Computed values

- VPbCO (space group P3m1, no. 156): PBEsol lattice constant a 3.238 Å, lattice constant c 6.860 Å, density 7.630 g/cm³, mean distance to the nearest neighbour 1.934 Å, shortest distance from O to its first shell of neighbours 1.642 Å, longest distance from O to its first shell of neighbours 1.642 Å
- Ga₄B₃P₇ (space group Cm, no. 8), uniaxial strain ε = +1.5% along [001]: HSE06@PBE calculated smallest direct gap 1.473 eV
- SnGe₄ (space group R3m, no. 160), (010)-plane biaxial strain: +2.4%: GFN1-xTB (tight binding) volume 27 Å³/atom
- TiW3N2 (space group Imm2): AM05 density of states within about 0.2 eV of the Fermi level 0.358 states/eV per atom
- ZrCrCN (space group R3m, no. 160), (0001) plane strained biaxially by -1.5%, remaining dimensions unchanged: PBEsol (remark: not the ground state) net magnetic moment 0.5 μB/atom
- NaMgVO4 (space group Cmcm): r²SCAN largest spin moment on one atom 0.000 μB
- NbTaY₂O₈ (space group P2, no. 3), pressure: 8 GPa: PET-OMAD-S (machine-learned potential) volume 11 Å³/atom
- Co₂Mn₂N (space group Cmmm, no. 65): PBEsol (remark: doubtful: it includes the strain energy of another functional's geometry) formation energy -0.1 eV/atom
- Pb₂MgS₂Se (space group Imm2, no. 44), (100)-plane biaxial strain: +1%: PBE longest distance from Pb to its first shell of neighbours 3.174 Å, strain normal to the (100) plane -0.651 %
- Bi₄Ti₃O₁₂ (BIT) (space group C2/m, no. 12), pressure: 8 GPa: PBE volume 12 Å³/atom; vs measured: Bi4Ti3O12 (Fmmm) at ambient pressure: volume 12.97 Å³/atom (diffraction)
- Cd₅MgS₆ (space group P31m, no. 157), uniaxial strain ε = +3% along [0001]: HSE06 calculated band gap 2.2 eV
- MoNbO₅ (space group Amm2, no. 38), (010)-plane biaxial strain: +2%: PBEsol (remark: doubtful) largest spin moment on one atom 0.000 μB, energy relative to the unstrained cell 12.23 meV/atom
- IrPd₃ (space group C2/c, no. 15), fixed Pd₃Ni cell: LAK density of states within about 0.2 eV of the Fermi level 1.255 states/eV per atom
- TaWSe4, sheet, +1.2% uniaxial strain along a shortest lattice vector: PBE work function 5.3 eV
- zinc-blende InP (space group F-43m): vdW-DF2 volume 29 Å³/atom; vs measured: volume 25.41 Å³/atom (diffraction)
- ZnTi₃ (space group Pmm2, no. 25): PET-OMat-S (machine-learned potential) volume 16 Å³/atom